Computed values

Calculations on PbScAlSnO₆ (R3, no. 146) with DFT (LDA) yield a mean electron mass of 1.11 m_e.
As measured, Al4CO4 (Cmc21) has a formation enthalpy of -2303 kJ/mol (powder, 298.15 K, vapour pressure measurements). With DFT-PBE, we obtain for Al4CO4 (Cmc21) (remark: doubtful: it includes the strain energy of another functional's geometry) an energy of formation of -2.27 eV/atom.
In experiments on the (001) surface of Fe (Im-3m), the work function is 4.4 eV ((001) face, approximate value). Calculations on a (001) slab of bcc Fe (Im3̄m, no. 229) (d_slab = 7.1 Å) with DFT-PBE yield a work function of 3.85 eV.
With DFT (LDA), we obtain for CoNiSi2 (Pmn21) a density of states within about 0.4 eV of the Fermi level of 0.352 states/eV per atom.
With DFT-PBE, we obtain for the (100) surface of HfO2 (P42/nmc) (7.1 Å film) an ionization energy of 5.96 eV.
Calculations on KRb5F6 (C2/m) with DFT-r2SCAN yield a volume of 21.8 Å³/atom.
With DFT-PBE, we obtain for a neutral Ga vacancy (site 1 of 3) in Ga3Al3P2As4 (P3m1) (36-atom cell, from the pure elements) (remark: doubtful: it includes the strain energy of another functional's geometry) a defect formation energy of 2.85 eV.
With PBE+D3(BJ), we obtain for 3R-WSe₂ a highest zone-centre vibration of the computed cell of 302.0 cm⁻¹.
Calculations on zinc-blende GaSb (F4̄3m, no. 216) with SCAN yield a volume of 28.6 Å³/atom.
Calculations on a (010) slab of InGa₅As₆ (indium gallium arsenide) (Cm, no. 8) (d_slab = 6.1 Å) with DFT-PBEsol yield a surface energy of 0.70 J/m2.
With DFT-PBE, we obtain for a (001)-oriented film of ordered In₀.₅Ga₀.₅Bi (roughly 15 Å in thickness, outermost Bi sites occupied by As) a mean distance to the nearest neighbour of 2.932 Å, a height between the outermost atoms of 12.68 Å and a distance from a replaced site to the nearest atom of the rest of the film of 2.767 Å.
Calculations on a (001) slab of Cu₂Al₃ intermetallic (Immm, no. 71) (d_slab = 6.9 Å) with DFT (LDA) (remark: doubtful: it includes the strain energy of another functional's geometry) yield a surface energy of 1.08 J/m2.
Calculations on a (112̄0) slab of LaHg₂ intermetallic (P6/mmm, no. 191) (d_slab = 7.5 Å) with DFT-PBEsol yield a work function of 3.82 eV.
With DFT-PBE, we obtain for a neutral oxygen vacancy (VO) (site 2 of 6) in ordered Ga₀.₅Al₁.₅O₃ (Cm, no. 8) (30-site supercell, all Δμ = 0 relative to the elemental phases) a defect formation energy of 6.50 eV.
With DFT-PBE, we obtain for neutral antisite silver on the tin sublattice (AgSn) in epsilon-Ag₃Sn (Pmmn, no. 59) (simulation box of 32 atoms) a density of states within about 0.4 eV of the Fermi level of 0.283 states/eV per atom.
With LAK, we obtain for a (001) slab of ordered RuGe₀.₅Si₀.₅ (P2₁, no. 4) (d_slab = 14.5 Å) (remark: doubtful: it includes the strain energy of another functional's geometry) a surface energy of 2.00 J/m2.
Calculations on a carbon substitutional on nitrogen (C_N) (site 2 of 6) in TaVN₂ (tantalum vanadium nitride) (Cm, no. 8) (16.7% C doping) with DFT-r2SCAN yield a density of states within about 0.4 eV of the Fermi level of 0.171 states/eV per atom.
With DFT-PBE, we obtain for the (001) surface of rock-salt SnTe (Fm-3m) (16.0 Å film) a surface energy of 0.16 J/m2.
With DFT-PBEsol, we obtain for Co₂NiRuSi₈ (cobalt nickel ruthenium silicide) (I4/mmm, no. 139) an energy of formation of -0.49 eV/atom.
With DFT (LDA), we obtain for a neutral phosphorus vacancy (VP) (site 1 of 2) in Ga₂NP (P3m1, no. 156) (simulation box of 32 atoms) (remark: doubtful) a net spin moment of the cell of 0.000 μB and a largest spin moment on one atom of 0.000 μB.
Calculations on an indium substitutional on silicon (InSi) in La₃Si₂ (lanthanum silicide) (P4/mbm, no. 127) (1 of 12 replaced) with DFT-r2SCAN yield a substitution energy of 0.59 eV.
Calculations on a neutral copper interstitial defect (Cuᵢ) in TiSnS₂Se₂ (P3m1, no. 156) (24-site supercell, all Δμ = 0 relative to the elemental phases) with r2SCAN+D3(BJ) yield a defect formation energy of -0.11 eV.
With DFT (LDA), we obtain for a (001) slab of LaYO₃ (lanthanum yttrium oxide) (C2/m, no. 12) (d_slab = 5.7 Å) an ionization energy of 5.23 eV.
Calculations on GaAl₂NAs₂ (Imm2, no. 44) with DFT-PBE yield a density of states within about 0.4 eV of the Fermi level of 0.041 states/eV per atom.